First-principles data

At the r2SCAN+rVV10 level, CsSn6Te8 (space group C2/m) shows a crystallographic density D_x of 5.73 g/cm³, a formation energy with respect to competing phases of 17 meV per atom, an E_coh per atom of 3.15 eV per atom and an electronic DOS g(E_F) of 0.49 per eV per atom. According to DFT-HSE06, Ce2ZrO6 (space group P-3m1) has a computed minimum direct energy gap of 3.46 eV. According to DFT-r2SCAN, Ru3GaGe2 (space group P4/mmm) has a crystallographic density D_x of 10.59 g/cm³, a formation energy with respect to competing phases of 8 meV per atom, an E_coh per atom of 5.20 eV per atom and an electronic DOS g(E_F) of 0.26 per eV per atom. According to DFT-r2SCAN, the (110) surface of NaScGe2O6 (space group C2/c) has a surface energy per unit area of 0.87 J/m2. According to DFT-HSE06, CuNbO3 (space group C2/m) has a formation energy of -2.07 eV per atom. According to DFT-r2SCAN, Fe2Sc2Te5 (space group Cmc2_1) has a maximum atomic magnetic moment μ_max of 3.21 Bohr magnetons, a magnetization of 0.00 T, an absolute value of the spin polarization at E_F of 0.00 % and a FM stabilisation energy against the most favourable competing order of -9 meV per magnetic atom. According to DFT-r2SCAN, K2HfO3 (space group P6_3/mcm) has a formation energy of -2.72 eV per atom. According to r2SCAN+U+rVV10 with independent particles and r2SCAN+U+rVV10's gap, MoOBr3 (space group P21/c) has a polarization anisotropy of the absorption onset of 0.16 eV and a high-frequency dielectric constant ε_∞ in the independent-particle approximation of 6.42. According to DFT-r2SCAN, Ba2Zn3Si (space group Fmmm) has a bulk modulus B_0 of 38 GPa. According to Slack's formula on r2SCAN's elastic constants, chalcopyrite BeSnP2 has a phonon thermal conductivity at T = 300 K (Slack model) of 17.5 W/m-K. At the DFT-HSE06 level, KMgBi (space group P4/nmm) shows a computed bandgap of 0.98 eV. In experiments on it, the band gap is 0.02 eV (single crystal, 5.2 K, scanning tunnelling spectroscopy). At the r2SCAN, for the best-conducting or the mean polarisation level, TbOsGa3 (space group Pm-3m) (remark: above a zero of ε1 at 1.01 eV that is too damped to count) shows a lowest plasmon energy (best-conducting or mean polarization) of 17.04 eV. At the DFT-r2SCAN level, GeSeS (space group I2_12_12_1) shows a cell volume per atom of 26.3 Å^3/atom. At the r2SCAN+rVV10 level, Ag2CdSiTe4 (space group I-42m) shows a static k value of 11.7. At the r2SCAN+rVV10 level, In5As3Se3 (space group Cm) (temperature: 300) shows a c-axis lattice thermal conductivity at 300 K from the Boltzmann transport equation with r2SCAN of 5.49 W/m-K and a κ_L enhancement of the isotopically pure crystal over natural abundance at 300 K in r2SCAN with van der Waals interactions of 0.61 %. At the DFT-r2SCAN level, Ni9SiSb2 (space group P-3m1) shows a bulk modulus B_0 of 202 GPa. According to the bands' velocities (r2SCAN, with PBEsol's spin-orbit correction), NaAc3Se4 (space group Cmmm) (spin-orbit: if heavy) has a r2SCAN plasma frequency of 3.33 eV. According to DFT-r2SCAN, the (11-26) surface of ZnIrF6 (space group R-3) has a surface energy per unit area of 0.50 J/m2. At the r2SCAN+rVV10 level, the (11-1) surface plane of FeSbSe (space group P2_1/c) (no spin) shows a surface energy per unit area of 1.39 J/m2. At the DFT-HSE06 level, C4H7AsO2S2 (space group P2_12_12_1) shows a computed minimum direct energy gap of 4.58 eV and a computed band gap with SOC of 4.56 eV. At the r2SCAN+rVV10 level, CaFe2O4-type SrIn2O4 shows a cell volume per atom of 13.2 Å^3/atom. Experiment gives it a volume of 13.10 Å³/atom (diffraction). According to DFT-r2SCAN, Co9Ge4H2 (space group Fmm2) has a magnetic moment of 0.00 Bohr magnetons per atom. At the r2SCANh level, α-Ga4GeO8 (space group C2/m) shows a static k value of 9.7. According to Boltzmann equation in r2SCAN+U, FeSO4 (space group Pnma) (remark: without scattering by spins) has a κ_L,max/κ_L,min (r2SCAN+U, 300 K) of 1.25, a r2SCAN+U phonon thermal conductivity at 300 K in the direction of poorest heat conduction of 2.32 W/m-K and an average lattice thermal conductivity at 300 K from the Boltzmann transport equation with r2SCAN+U of 2.51 W/m-K. At the AMSET without the carriers' screening of phonons (r2SCAN's bands fitted to HSE06's, with spin-orbit coupling) level, SnSi2Te6 (space group C2/c) shows a POP share of the total hole scattering rate at 600 K (pure crystal) of 95 %, an AMSET p-type PF_best/PF_worst at 600 K and the optimal doping for the best axis of 1.5, a (S²σ)_max for hole doping along the highest-PF axis (AMSET, T = 600 K) of 6.4 μW/(cm K²), a σ (p = 10¹⁹ cm⁻³, 600 K, AMSET) of 40 S/cm and a hole mobility at p = 10¹⁹ cm⁻³ and 600 K (AMSET) of 25 cm2/V·s. At the DFT-r2SCAN level, KBa4Sb3O (space group I4/mcm) shows a magnetic moment of 0.00 Bohr magnetons per atom. At the DFT-r2SCAN level, AuScSe2 (space group R-3m) shows a crystallographic density D_x of 6.36 g/cm³. According to DFT-r2SCAN, the (001) surface plane of K2Zn3SiAs4 (space group Ibam) (remark: may be polar) has a surface energy per unit area of 0.73 J/m2. According to Boltzmann equation in r2SCAN, Sr2EuSbO6 (space group P21/c) has a Wigner coherence term as a fraction of the total lattice thermal conductivity at 300 K (r2SCAN, Boltzmann transport) of 12.70 % and an average relative linewidth ⟨Γ/ω⟩ at 300 K from the r2SCAN phonon Boltzmann equation of 2.82 %. According to r2SCAN+rVV10, Cs3Nb2Cl9 (space group P6_3/mmc) has a crystallographic density D_x of 3.71 g/cm³, a formation energy with respect to competing phases of -13 meV per atom and an E_coh per atom of 3.99 eV per atom. At the r2SCAN+rVV10, averaged at 300 K level, Cs2AgSbCl6 double perovskite shows a mean hole effective mass m_h* of 0.42 m0. At the DFT-r2SCAN level, Ho2Pt8B (space group Pm) (remark: 4f moments left out) shows a magnetic moment of 0.00 Bohr magnetons per atom.